DFT results

DFT (r2SCAN) predicts that Y substituting for Sr in SrCu4As2 in R-3m (1 in 4) has a substitution energy of -0.10 eV. DFT-LDA predicts that MgSc4CdAl2 intermetallic in R-3m has a lattice parameter a of 4.790 Å and a unit cell dimension c of 23.51 Å. In the lab, SnTe (Fm-3m) shows a volume of 31.45 Å³/atom (diffraction). PET-OMat-S (machine-learned potential) gives rock-salt SnTe in Fm-3m a volume of 32.8 Å3/atom. DFT (PBEsol) gives the (100) face of WIrO4 (tungsten iridium oxide) in Cmmm (6.5 Å thick film) a DOS within ~0.2 eV of E_F of 0.532 states/eV per atom. DFT (PBE) gives a two-dimensional crystal of SSeSn (remark: doubtful) an IP of 6.09 eV. DFT (PBEsol) gives P_C (site 1 of 3) in Ti4NbAl2C3 (titanium niobium aluminum carbide) in R3m (1 out of 12) a DOS within ~0.4 eV of E_F of 0.375 states/eV per atom. DFT (PBEsol) gives the WC-type niobium nitride(11-20) surface (8.8 Å thick film) a surface formation energy of 3.22 J/m^2. PBE0@PBE predicts that a two-dimensional crystal of 2H-SSeW (2-layer stack) (remark: doubtful) has an E_vac − E_CBM of 2.72 eV. RPBE predicts that SSe2Zn3 in P63mc has a volume of 24.1 Å3/atom. PBE+D3(BJ) predicts that the (001) face of MgSn2O5 (magnesium tin oxide) in Cmcm (10.2 Å thick film) (remark: doubtful: it includes the strain energy of another functional's geometry) has a surface formation energy of 1.84 J/m^2. PET-MAD-S 1.6 (machine-learned potential) predicts that Ga_Sn in C2SiSn in I-42d (1 out of 8) has a substitution energy of -0.43 eV. rSCAN predicts that a two-dimensional crystal of GaInSeTe (remark: doubtful) has an IP of 5.68 eV. DFT (PBEsol) predicts that CoNi2Si6 (cobalt nickel silicide) in C2/m has a DOS within ~0.4 eV of E_F of 0.186 states/eV per atom. DFT (PBEsol) gives the hcp iron(0001) surface in P63/mmc (9.5 Å thick film) (remark: doubtful) a DOS within ~0.2 eV of E_F of 1.590 states/eV per atom. HSE06@PBE gives the GeN2OSi(010) surface in Cc (5.6 Å thick film) a computed electronic band gap of 3.41 eV. In the lab, bulk BaBiClO2 (Cmcm) shows a band gap of 3.71 eV (powder, UV-vis diffuse reflectance). DFT (PBE) gives the BaBiClO2(100) surface in Cmcm (8.7 Å thick film) a computed electronic band gap of 1.53 eV. DFT (PBEsol) predicts that CdMgZn2S3Se in Cm has a volume of 22.1 Å3/atom. rev-vdW-DF2 predicts that FeOCl in P2/c has a lattice parameter a of 3.351 Å, a b lattice parameter of 7.798 Å and a unit cell dimension c of 4.912 Å. DFT (r2SCAN) gives a neutral C vacancy (site 3 of 3) in Hf8C5 in R-3m (26-atom cell, C-rich) a defect formation energy of 2.58 eV. RPBE predicts that the (111) face of trinickel silicide (Ni3Si) in Pm-3m (8.0 Å thick film) has a work function of 4.68 eV. HSE06@PBE gives V_O⁰ (site 1 of 2) in GeO4Si in C2221 (24-atom simulation cell) a computed largest spacing between adjacent energy levels near the Fermi level of 5.893 eV and a computed gap between the highest occupied and lowest unoccupied levels of 5.893 eV. PET-OMat-S (machine-learned potential) gives Ta2NbC3 in I4/mmm a volume of 11.3 Å3/atom. DFT (PBE) predicts that FeNi2Zn intermetallic in Pmmm has a DOS within ~0.2 eV of E_F of 0.626 states/eV per atom, a spin polarisation near the Fermi level of -49.56 % and a largest single-site spin moment (m_max) of 2.675 Bohr magnetons. LAK predicts that Si_Ge in cadmium metagermanate (CdGeO3) in R-3c (1 out of 8) has a computed largest spacing between adjacent energy levels near the Fermi level of 2.272 eV and a computed gap between the highest occupied and lowest unoccupied levels of 2.272 eV. rSCAN gives Ge2Si4W3 in C2/m (remark: doubtful) a DOS within ~0.2 eV of E_F of 0.093 states/eV per atom. optB86b-vdW gives MnCdV2O7 (manganese cadmium vanadium oxide) in C2 (remark: not the ground state) a largest single-site spin moment (m_max) of 3.962 Bohr magnetons. SevenNet-0 (machine-learned potential) gives Nb2W2Mo intermetallic in I4/mmm a formation energy per atom of -0.16 eV atom⁻¹. DFT-LDA predicts that CdCuGeO4 in Pmc21 has a net magnetization of 0.14 Bohr magnetons per atom. DFT (PBE) gives C2PSi5 in P1 (middle impurity pair) a DOS within ~0.4 eV of E_F of 0.179 states/eV per atom and an energy of the pair relative to the two isolated defects of -0.123 eV. DFT (PBEsol) gives V_N⁰ (site 1 of 2) in beta-silicon nitride (28-atom simulation cell) (remark: doubtful) a total magnetization of the cell of 0.303 Bohr magnetons and a largest single-site spin moment (m_max) of 0.020 Bohr magnetons. DFT (PBE) gives TaNbSe8 in P422 a DOS within ~0.4 eV of E_F of 0.271 states/eV per atom and a formation energy referenced to the P4/mcc phases of TaSe4 and NbSe4 of -0.807 meV atom⁻¹. Stillinger-Weber (force field) predicts that Zn6SeSTe4 in C222 has a volume of 26.0 Å3/atom.